DFT results

Q: What does DFT-LDA give for VSnS4 in P3m1 (nonmagnetic calculation)?
A: The calculated bandgap energy is 0.0 eV.

Task: estimate the PET-OMat-S (machine-learned potential) result for ordered W0.5Mo0.5N in Pmma (+2.4% equibiaxial strain in (010)).
Answer: volume per atom 10 A^3/atom

Q: What does DFT (PBEsol) give for GeBiSbTe4 in C2/m (+1% biaxial strain in (010), no Poisson relaxation) (remark: doubtful: the average over energy may be far from the value at the Fermi level itself, and can even change the other way)?
A: The electronic density of states near the Fermi level (within about 0.4 eV) is 0.445 states/eV per atom.

Q: What does DFT (PBEsol) give for alpha-GaPO4 in P3121 (remark: doubtful: the differences between the cells may be largely numerical noise or rounding)?
A: The directionally averaged hole effective mass (harmonic mean) is 6.258 mₑ.

Q: What does DFT-LDA give for SnPbO2 in Cm (remark: doubtful)?
A: The CBM effective mass is 0.26 mₑ.

Task: estimate the GW (G0W0 from LDA) result for rock-salt calcium monosulfide (+0.75% equibiaxial strain in (001)).
Answer: calculated bandgap energy 4.3 eV
In the lab, unstrained CaS (Fm-3m) shows a band gap of 4.43 eV.

Task: estimate the PBE+D3 result for rock-salt barium monoselenide.
Answer: E_form -2.1 eV atom⁻¹
As measured, it has a formation enthalpy of -89 kcal/mol (298.15 K).

Q: What does DFT (PBE) give for GeSb2Se4 in I-4m2?
A: The lowest q = 0 optical phonon frequency ν_opt (minus sign if imaginary) is -133.1 cm^-1.

Task: estimate the DFT (PBE) result for Cu2BC2 in I4/mmm.
Answer: E_form 0.9 eV atom⁻¹

Task: estimate the optB88-vdW result for W3Mo5N8 in P3m1 (remark: doubtful: it includes the strain energy of another functional's geometry).
Answer: E_form -0.6 eV atom⁻¹

Q: What does DFT-LDA give for a sheet of SnIn2Se2Te2?
A: The electronic density of states near the Fermi level (within about 0.2 eV) is 0.328 states/eV per atom.

Task: estimate the Stillinger-Weber (force field) result for ordered ZnSe0.5Te0.5 in R3m (+1.2% equibiaxial strain in (0001)).
Answer: volume per atom 26 A^3/atom

Task: estimate the DFT (PBEsol) result for ordered Mg0.25Cd0.25Hg0.5S in Pmm2.
Answer: E_form -0.7 eV atom⁻¹

Task: estimate the RPBE result for CsGaRe2O6 in P4/mmm ([100]–[001] shear strain: +2.25%).
Answer: magnetic moment 0.0 μ_B/atom

Q: What does r²SCAN0 give for half-Heusler ZrCoBi?
A: The calculated lowest direct bandgap is 3.338 eV.

Q: What does DFT (PBE) give for Au4In2Pd3Sb3 in P3m1?
A: The volume per atom is 24 A^3/atom.